Calculated properties

## hexagonal ruthenium carbide Ru4C (P63/mmc, #194)
r2SCAN results
V/N: 12.0 Å3/atom

## TaRu27Si26 (Pm-3m)
r2SCAN results
V/N: 12.5 Å3/atom

## Cu2Te (Fm-3m)
r2SCAN results
V/N: 19.1 Å3/atom

## orthorhombic palladium hydride Pd7H5 (Immm, #71)
r2SCAN results
V/N: 9.7 Å3/atom

## hexagonal vanadium(III) nitride (P63/mmc, #194)
r2SCAN results
V/N: 8.5 Å3/atom
measured: VN (Fm-3m): volume 8.82 Å³/atom (293 K, diffraction)

## orthorhombic lithium nickel phosphate (Pnma, #62)
HSE06 results
V/N: 9.8 Å3/atom
measured: volume 9.81 Å³/atom (diffraction)

## rhombohedral CrSnSeO4 (R-3m, #166)
r2SCAN+U+rVV10 results
V/N: 12.9 Å3/atom

## orthorhombic V-Mn-Pd compound VMn2Pd3 (Amm2, #38)
r2SCAN results
V/N: 14.8 Å3/atom

## triclinic Li2C2O4·8H2O (P-1, #2)
r2SCAN+rVV10 results
V/N: 7.2 Å3/atom

## orthorhombic lead copper oxide PbCuO2 (Imma, #74)
r2SCAN results
V/N: 14.2 Å3/atom

## rhombohedral copper metastannate (R-3c, #167)
r2SCAN+rVV10 results
V/N: 11.3 Å3/atom

## MAX-phase V2GaC
r2SCAN results
V/N: 11.8 Å3/atom

## monoclinic molybdenum tin arsenide MoSn3As6 (P21, #4)
r2SCAN+rVV10 results
V/N: 24.1 Å3/atom

## BaTi2PdAs4 (Pbcm)
r2SCAN results
V/N: 21.9 Å3/atom

## Ti6AlSb (Pm-3)
r2SCAN results
V/N: 17.6 Å3/atom

## CuAl3O5 (C2/m)
r2SCAN results
V/N: 9.4 Å3/atom

## V6Fe12Ga5Ge (Cmmm)
r2SCAN results
V/N: 12.2 Å3/atom

## trigonal InAlSe2S (P3m1, #156)
r2SCAN+rVV10 results
V/N: 24.0 Å3/atom

## CaSO4 (P-6)
r2SCAN results
V/N: 12.2 Å3/atom
measured: CaSO4 (Cmcm): volume 12.73 Å³/atom (diffraction)

## orthorhombic hafnium iron silicide HfFeSi3 (Pba2, #32)
r2SCAN results
V/N: 14.4 Å3/atom

## rhombohedral Ni14O13F2 (R-3m, #166)
r2SCAN+U+rVV10 results
V/N: 9.3 Å3/atom

## hexagonal mercury vanadium telluride HgVTe2 (P63/mmc, #194)
r2SCAN results
V/N: 28.5 Å3/atom

## orthorhombic vanadium tungsten silicide VWSi2 (Ibam, #72)
r2SCAN results
V/N: 13.5 Å3/atom

## tetragonal Re-Ir compound ReIr7 (P4/mmm, #123)
r2SCAN results
V/N: 14.2 Å3/atom